Computed values

compound & symmetry & case & theory & remark & result & experimental value \\
\hline
Na2Gd3VW4O20 & I-4 & - & r²SCAN & without LO-TO splitting & highest-frequency Γ mode without LO–TO splitting 937 cm^-1 & - \\
HgZn$_{2}$Se$_{3}$ & P4$_{2}$/mnm & - & HSE & - & computed minimum vertical gap between the valence and conduction bands 1.57 eV; computed band gap in the presence of spin-orbit coupling 1.44 eV & - \\
chalcopyrite CdSiAs$_{2}$ & - & start: r²SCAN, carriers: holes & G0W0 from r2SCAN & - & G0W0 hole effective mass along the lightest direction 0.18 m_e; hole mass m$_{h}$ at the G_0W_0 level (max. over directions) 0.43 m_e; assured hole density-of-states effective mass (G0W0) 0.29 m_e; G0W0 Fermi surface complexity factor for holes 1.0; assured hole Fermi-surface complexity factor N$_{v}$*K* at the G₀W₀ level 1.0 & - \\
Ba$_{2}$Mg(BO$_{3}$)$_{2}$ & R$\bar{3}$m & - & r2SCAN0 & - & volume per atom 12 Å3/atom & volume = 12.38 Å³/atom (diffraction) \\
orthorhombic Tl2SrTiSe4(010) & P21212, No. 18 & - & r2SCAN+rVV10 & - & surface energy per unit area 0.4 J/m^2 & - \\
BaTeF6 & P21 & - & r2SCAN+rVV10 & - & shear modulus G 19 GPa; tensile modulus 51 GPa & - \\
LaGeAsO$_{6}$ & P312 & - & r²SCAN & - & formation enthalpy -2.3 eV atom⁻¹ & - \\
CsCaInS$_{3}$ & Cmcm & - & vdW-DF3-opt2 & - & theoretical density 3.65 g cm⁻³; energy above the lowest-energy combination of other phases 64 meV per atom & - \\
RbPbNb$_{3}$MoO$_{12}$ & Cm & - & r²SCAN & - & formation enthalpy -2.5 eV atom⁻¹ & - \\
Ti$_{7}$Si$_{4}$N$_{13}$ & R$\bar{3}$m & - & r2SCAN, for the best-conducting or the mean polarisation & - & lowest plasmon energy ħω_p (highest-conductivity or averaged polarization) 1.93 eV & - \\
D03 Fe$_{3}$Al & - & - & r²SCAN & - & computed E$_{gap}$ 0.0 eV & band gap = 0 eV (metallic, no gap) \\
trigonal CsYP2Se6 & P312, No. 149 & - & r²SCAN & - & electronic contribution to the dielectric constant from r2SCAN 4.53 & - \\
Hg4Sb2ONF12 & F-43m & - & r2SCAN+rVV10, from the Fermi surface & - & directionally averaged Drude plasma energy 2.34 eV & - \\
O3-NaVO$_{2}$ & - & temperature: 300 & Boltzmann equation in r2SCAN+U & without scattering by spins & average lattice thermal conductivity at 300 K from the Boltzmann transport equation with r2SCAN+U 11.94 W/(m·K); smallest eigenvalue of the κ$_{lat}$ tensor (r2SCAN+U, T = 300 K) 7.63 W/(m·K); r2SCAN+U anisotropy ratio (max/min) of the lattice thermal conductivity at 300 K 1.9 & - \\
YAg$_{3}$ & Pmmn & - & r²SCAN & - & theoretical density 8.53 g cm⁻³; energy above the lowest-energy combination of other phases 12 meV per atom; crystal binding energy relative to isolated atoms 3.43 eV atom⁻¹; electronic density of states at the Fermi level N(E$_{F}$) 0.41 per eV per atom & - \\
CoNi & Pmma & - & r²SCAN & - & magnetic moment per atom 1.3 μB/atom & CoNi (Fm-3m): saturation moment per atom = 1.2 μB (extrapolated to 0 K and infinite field, magnetic induction) \\
PbBiCrTiO$_{6}$ & R3 & - & r2SCAN+U & - & theoretical density 8.38 g cm⁻³ & - \\
La2NpO4S & Amm2 & - & r2SCAN+U & - & volume per atom 18 Å3/atom & - \\
NH$_{4}$AlGeO$_{4}$ & Cc & - & r²SCAN & - & electron DOS mass 0.46 m_e; valence-band DOS effective mass 5.01 m_e; minimum interband spacing to the next-higher band over near-edge electron states 1.73 eV; electron effective mass in the lightest direction 0.45 m_e; m*$_{e}$ along the heaviest axis 0.47 m_e; energy separation between the CBM and the opposite-spin conduction band edge 0.00 eV & - \\
Li$_{6}$TaTe$_{3}$SeI$_{3}$ & R3 & - & r²SCAN & - & bulk elastic modulus 19 GPa & - \\
VO(AsO4) & P4/n & - & r2SCAN+rVV10 & - & formation enthalpy -1.9 eV atom⁻¹ & - \\
IrPdIn$_{2}$ & P2$_{1}$ & - & r2SCAN+rVV10 & - & formation enthalpy -0.3 eV atom⁻¹ & - \\
ThIrH & P$\bar{6}$m2 & - & r²SCAN & - & theoretical density 13.53 g cm⁻³; energy above the lowest-energy combination of other phases 340 meV per atom; crystal binding energy relative to isolated atoms 5.62 eV atom⁻¹; electronic density of states at the Fermi level N(E$_{F}$) 0.07 per eV per atom & - \\
hexagonal MoBO3 & P6322, No. 182 & - & r2SCAN+U & - & volume per atom 10 Å3/atom & - \\